First-principles data

[r²SCAN] MnCo3 (space group R-3m), on the lattice of RuCo3: electronic DOS in a window of about ±0.2 eV centered on the Fermi energy = 0.625 states/eV per atom, average Fermi velocity = 3.668 10⁵ m/s, spin polarisation in the vicinity of the Fermi level = -53.44 %, largest local magnetic moment (spin contribution) = 3.602 μB; vs experiment: unstrained Co0.75Mn0.25 (alloy, Fm-3m): ordered moment = 0.6 μB (for Co, average moment)
[r²SCAN] Zr₃TaN (space group Pm-3m): electronic DOS in a window of about ±0.2 eV centered on the Fermi energy = 0.594 states/eV per atom, direction-averaged Drude plasma frequency = 4.663 eV, ρ0λ averaged over transport directions = 11.67 10⁻¹⁶ Ω m²
[r²SCAN] Zr₂AuC (space group P6₃/mmc): electronic DOS in a window of about ±0.2 eV centered on the Fermi energy = 0.822 states/eV per atom
[HSE06] WRh₃Al₄ (space group Pmmm): electronic DOS in a window of about ±0.2 eV centered on the Fermi energy = 0.266 states/eV per atom, Hill-averaged shear modulus GH = 118.1 GPa, Young's modulus (Voigt–Reuss–Hill average) = 298.6 GPa, Poisson's ratio (Voigt–Reuss–Hill average) = 0.265, polycrystalline longitudinal sound velocity = 6.344 km s⁻¹, aggregate shear-wave velocity VS = 3.590 km s⁻¹
[WC] MAX-phase Zr₂InN: electronic DOS in a window of about ±0.2 eV centered on the Fermi energy = 0.415 states/eV per atom
[GGA-PBEsol] CoAlSi (space group F-43m): electronic DOS in a window of about ±0.2 eV centered on the Fermi energy = 0.650 states/eV per atom, average Fermi velocity = 5.560 10⁵ m/s, Hill-averaged shear modulus GH = 59.25 GPa, Young's modulus (Voigt–Reuss–Hill average) = 157.9 GPa, C11 = 231.8 GPa, C12 = 120.3 GPa
[r²SCAN+SOC] InGa2AlSb4 (space group C2/m): electronic DOS in a window of about ±0.2 eV centered on the Fermi energy = 0.469 states/eV per atom
[r²SCAN] HfIrSn (space group F-43m): electronic DOS in a window of about ±0.2 eV centered on the Fermi energy = 1.210 states/eV per atom, average Fermi velocity = 2.835 10⁵ m/s, direction-averaged Drude plasma frequency = 3.985 eV, ρ0λ averaged over transport directions = 11.34 10⁻¹⁶ Ω m²
[HSE06] Sc2RuIr (space group P4/mmm), on the lattice of Sc2RuNi (remark: doubtful): electronic DOS in a window of about ±0.2 eV centered on the Fermi energy = 0.312 states/eV per atom
[r²SCAN-L] Ta₃MoAsP₃ (space group Amm2): electronic DOS in a window of about ±0.2 eV centered on the Fermi energy = 0.386 states/eV per atom
[HSE06] In5PN2Sb2 (space group C2/m): electronic DOS in a window of about ±0.2 eV centered on the Fermi energy = 0.234 states/eV per atom
[HSE06] Sr₃ZnGa₃Si₂ (space group P-62m): electronic DOS in a window of about ±0.2 eV centered on the Fermi energy = 0.245 states/eV per atom
[GGA-PBEsol] YNi₄Sn (space group Cmmm): electronic DOS in a window of about ±0.2 eV centered on the Fermi energy = 0.769 states/eV per atom, Hill-averaged shear modulus GH = 68.29 GPa, Young's modulus (Voigt–Reuss–Hill average) = 178.0 GPa, Poisson's ratio (Voigt–Reuss–Hill average) = 0.303, polycrystalline longitudinal sound velocity = 5.400 km s⁻¹, aggregate shear-wave velocity VS = 2.869 km s⁻¹
[SCAN+rVV10] ordered Si₀.₅Ge₀.₁₂₅Sn₀.₃₇₅ (space group Pmm2), at a pressure of 0.5 GPa: electronic DOS in a window of about ±0.2 eV centered on the Fermi energy = 0.023 states/eV per atom
[r²SCAN+rVV10] PtZn₂Al (space group Pmmn): electronic DOS in a window of about ±0.2 eV centered on the Fermi energy = 0.252 states/eV per atom
[LDA] rock-salt ScN (space group Fm-3m): electronic DOS in a window of about ±0.2 eV centered on the Fermi energy = 0.035 states/eV per atom